Formula, Symmetry, Case, Functional, Remark, Result, measured
(001)-oriented Ga2 In4 O9 surface, Cmcm, -, r²SCAN, may be polar, surface energy 1.35 J/m², -
L12 FePd3, -, H at an interstitial site, r²SCAN, -, change in total cell magnetisation on addition of one hydrogen atom -0.22 μ_B; total moment difference M_tot(host) − M_tot(host + one H atom) 0.22 μ_B, -
D019 Fe3Ga, P63/mmc, transition: Curie, "r2SCAN linear response, Monte Carlo", -, T_C from linear-response J_ij 1190 K, Fe3Ga (Fm-3m): Curie temperature 720 K
Bi2O3 (bismuth oxide), R3, (01-12)-oriented surface, r²SCAN, -, surface energy 0.48 J/m², -
Bi2Ti2O7 (bismuth pyrotitanate), Cc, "neutral Ti vacancy, Ti-rich", r²SCAN, -, ΔE_f 13.05 eV, -
(11-20)-oriented Ba5 I2 O9 Ru2 surface, R-3m, -, r2SCAN+rVV10, -, surface energy 0.86 J/m², -
Sr3BrCl5, C2/m, -, r2SCAN+rVV10, -, mean atomic volume 33.8 Å³/atom, -
Er2 Se4 Zn1, R-3m, -, r²SCAN, -, density 6.43 g/cm^3; energy relative to competing phases 37 meV/atom, -
Cu1 O4 Sc1 Zn2, P-3m1, -, r²SCAN, -, K_0 150 GPa, -
Ga1 Li1 Mg2 Te4, I-4, -, r2SCAN+rVV10, -, K_0 35 GPa, -
As2 Ca1 Cd1 Mg1, P3m1, -, r²SCAN, -, density 4.58 g/cm^3; cohesive energy per atom 3.07 eV/atom, -
As4 Fe1 Nb1, Cm, -, r²SCAN, the magnetic order is undecided, net magnetization 0.45 μB per atom, -
Ba4 Bi2 O1, I4mm, -, HSE, -, calculated energy band gap 1.07 eV, -
Au12 Ba11 Bi12, P6322, -, r²SCAN, -, mean atomic volume 34.0 Å³/atom, -
(130)-oriented Os2 Re2 Y1 Zr1 surface, Cmc21, -, r²SCAN, -, work function 4.02 eV, -
kyanite (Al2SiO5), P-1, interstitial H, "r2SCAN, against HSE06's band edges", -, "donor ionization energy ΔE_D from the conduction band edge 2.81 eV; defect acceptor level above the valence band edge 4.89 eV; trap depth of the deepest defect level, relative to the nearest band edge 2.81 eV; formation energy of H_i⁺ at the VBM relative to H2 gas -2.05 eV", -
RhIr, P-6m2, no spin, r²SCAN, -, formation energy per atom 0.04 eV/atom, -
Ba2NiNbO6, P63mc, -, r2SCAN+U, -, net magnetization 0.10 μB per atom, -
Ag5 Nb8 O24, P1, -, r²SCAN, -, K_0 147 GPa, -
Ga2 Ge1 Ir2, Pbcn, -, r²SCAN, -, K_0 184 GPa, -
As3 Cu1 Si17, Pm, -, r²SCAN, -, net magnetization 0.00 μB per atom, -
Sr2Ca3Cr2O7, Immm, -, HSE, -, calculated energy band gap 2.58 eV, -
N7 Nb1 Sc1 Ti5, R-3m, -, GGA-PBEsol, -, calculated energy band gap 0.00 eV, -
(110)-oriented G-phase Zr6Ni16Ge7 surface, -, NM calculation, r²SCAN, -, surface energy 2.01 J/m², -
(017)-oriented Ac3 Cu4 Si4 surface, Immm, -, r²SCAN, -, surface energy 1.04 J/m², -
S5 Te1 W3, Cmc21, H at an interstitial site, "the study of a defect (r2SCAN+rVV10, against HSE06's band edges)", -, "defect formation energy (DFE) with E_F at the center of the band gap, under defect-favoring growth conditions 1.89 eV", -
Ge1 In2 Ni3, P6/mmm, -, r²SCAN, -, mean atomic volume 16.1 Å³/atom, -
Hf1 Mo1 Pb1 Ta1, C2/m, -, GGA-PBEsol, -, mean atomic volume 20.8 Å³/atom, -
Ba1 O4 Tb2, P21/m, NM calculation, r²SCAN, 4f levels left out, calculated energy band gap 3.56 eV, -
Al1 Cu2 Pt4 Zn1, Cmmm, -, r²SCAN, -, mean atomic volume 13.8 Å³/atom, -
NaYSiO4 (sodium yttrium orthosilicate), Pnma, -, HSE, -, calculated E_g (direct) 6.22 eV; density 3.69 g/cm^3; energy relative to competing phases -27 meV/atom, -
Ga1 O12 Ti3 Tl9, P21, -, r²SCAN, -, K_0 15 GPa, -